phenacite-type Ge3N4, +1.5% uniaxial strain along [1-100] by B3LYP -> calculated band gap 3.9 eV
cubic K2SiF6 in Fm-3m by DFT-PBE (remark: without LO-TO splitting) -> highest zone-center phonon 698 cm⁻¹; vs measured: highest zone-centre phonon = 722 cm⁻¹ (cubic, powder, infrared and INS)